Q: What does N12 give for Co2NiCu3Sn6 (R-3) (at 12 GPa)?
A: The DOS near EF (about ±0.4 eV) is 0.488 states/eV per atom.

Task: estimate the r2SCAN+rVV10 result for ordered SnPbSTe0.5Se0.5 (Pm).
Answer: formation enthalpy -0.52 eV per atom

Task: estimate the SevenNet-l3i5 (machine-learned potential) result for RhCu (Amm2).
Answer: atomic volume 13.1 Å³ per atom

Q: What does PBEsol give for Ag3CuAl4 (P4/mmm) (remark: without LO-TO splitting)?
A: The highest-frequency Γ mode without LO–TO splitting is 290 1/cm.

Task: estimate the vdW-DF2 result for LuBrI2 (P21/m).
Answer: calculated band gap 2.35 eV

Task: estimate the PBEsol result for MgIn2SnO6 (R3) (under uniaxial strain of +0.5% in the [1-100] direction).
Answer: lowest zone-centre optic mode frequency (negative when imaginary) 133.1 1/cm, mean electronic dielectric constant ε∞ 4.522 and direction-averaged n(0) 2.127

Q: What does MACE-MPA-0 (machine-learned potential) give for ordered Zn0.5Hg0.5Se (Cm) (under uniaxial strain of +2% in the [001] direction) (remark: without LO-TO splitting)?
A: The highest-frequency Γ mode without LO–TO splitting is 187 1/cm.

Q: What does HISS give for YIr (P63/mmc) (with the lattice vectors of LaIr)?
A: The calculated band gap is 0.00 eV.

Q: What does SevenNet-l3i5 (machine-learned potential) give for TaCo2B2 (I4/mmm) ((110)-plane biaxial strain: -1.5%)?
A: The lowest zone-centre optic mode frequency (negative when imaginary) is 141.7 1/cm.

Task: estimate the HSE06 result for Sr2Bi2O7 (Imma) (-2.4% axial strain along [001] at fixed cross-section).
Answer: calculated smallest valence-to-conduction band gap at the same k-point 2.074 eV, strain energy per atom 5.765 meV per atom and uniaxial stress σ (positive in tension) -5.239 GPa

Task: estimate the r2SCAN result for Sr3Ta2O8 (R-3m).
Answer: atomic volume 15.7 Å³ per atom

Q: What does PBEsol give for NaSnS2 (R-3m)?
A: The DOS near EF (about ±0.2 eV) is 0.518 states/eV per atom, the avg. Fermi velocity vF is 3.613 10⁵ m/s, the Drude plasma energy ħω_p averaged over directions is 3.193 eV, the intraband plasma energy for polarisation parallel to the basal plane is 3.611 eV, the Drude plasma frequency for light polarized along c is 2.122 eV and the ρ0λ averaged over transport directions is 19.95 10⁻¹⁶ Ω m².

Q: What does PBEsol give for ordered Sn0.375Si0.125Ge0.5 (Cm) (+3% axial strain along [001] at fixed cross-section) (remark: without LO-TO splitting)?
A: The highest-frequency Γ mode without LO–TO splitting is 322 1/cm.

Task: estimate the HSE06 result for RhCu2In (P4/mmm) (+2.4% uniaxial strain along [001], other dimensions held).
Answer: lowest zone-centre optic mode frequency (negative when imaginary) 115.2 1/cm

Task: estimate the r2SCAN result for ordered ZrTiSi0.25Ge0.75 (I4mm).
Answer: formation enthalpy -0.82 eV per atom

Task: estimate the BEEF-vdW result for B2 RhIn ((001)-plane biaxial strain: -1%).
Answer: atomic volume 17.3 Å³ per atom
As measured, unstrained RhIn (Pm-3m) has a volume of 16.32 Å³/atom (diffraction).

Task: estimate the r2SCAN+SOC result for LaRh2In3 (P6/mmm).
Answer: atomic volume 21.6 Å³ per atom

Task: estimate the r2SCAN result for Cd2InBiO6 (R3) (remark: without LO-TO splitting).
Answer: highest-frequency Γ mode without LO–TO splitting 622 1/cm

Task: estimate the GW (G0W0 from HSE06) result for AgCaCoH6 (F-43m).
Answer: calculated band gap 4.05 eV

Q: What does PET-MAD-S 1.6 (machine-learned potential) give for Sc3Cu4Si2 (P-62m) (remark: without LO-TO splitting)?
A: The highest-frequency Γ mode without LO–TO splitting is 349 1/cm.

Q: What does r2SCAN give for TiCr5 (C2/m) (remark: without LO-TO splitting)?
A: The highest-frequency Γ mode without LO–TO splitting is 364 1/cm.

Q: What does sX-LDA give for HfNb3Zn4 (I4/mmm)?
A: The calculated band gap is 0.00 eV.

Task: estimate the optPBE-vdW result for HfZrTiTe6 (P3m1).
Answer: DOS near EF (about ±0.2 eV) 0.395 states/eV per atom

Task: estimate the HSE06 result for L21 MnCo2Sn (under uniaxial strain of +3% in the [110] direction) (remark: doubtful).
Answer: lowest zone-centre optic mode frequency (negative when imaginary) 140.8 1/cm

Q: What does PBEsol give for ordered Ge0.375Si0.625C (P3m1)?
A: The polycrystalline transverse sound velocity is 6.303 km s⁻¹ and the Debye temperature from elastic constants is 931.8 K.

Q: What does SevenNet-l3i5 (machine-learned potential) give for YMoGa (P4/nmm) (remark: doubtful: it relaxed to a cell whose proportions differ from the given one's by over 8%)?
A: The incompressibility is 108 GPa.

Q: What does HSE06 give for SrCa2LaRh (P4/mmm)?
A: The DOS near EF (about ±0.2 eV) is 0.705 states/eV per atom.

Task: estimate the TASK result for ScSn2TaO6 (Amm2) (remark: doubtful).
Answer: electron effective mass m* 1.29 m_e

Q: What does HISS give for MoN (P63/mmc) (+2.4% biaxial strain in the (10-10) plane)?
A: The lowest zone-centre optic mode frequency (negative when imaginary) is 114.3 1/cm.

Q: What does PBEsol give for NiLi3 (P4/mmm) (with the lattice vectors of NiAu3)?
A: The ρλ perpendicular to the c-axis is 9.611 10⁻¹⁶ Ω m² and the bulk resistivity × MFP, c direction is 14.10 10⁻¹⁶ Ω m².

Q: What does BEEF-vdW give for α′-Ag3In (Pm-3m) (+1% uniaxial strain along [111]) (remark: doubtful: the k-mesh, or the interpolation on it, may be too coarse)?
A: The atomic volume is 19.8 Å³ per atom.
In experiments on unstrained Ag3In (Pm-3m), the volume is 17.79 Å³/atom (diffraction).

Q: What does PBEsol0+SOC give for MgCd2STe2 (C2)?
A: The calculated band gap is 1.64 eV.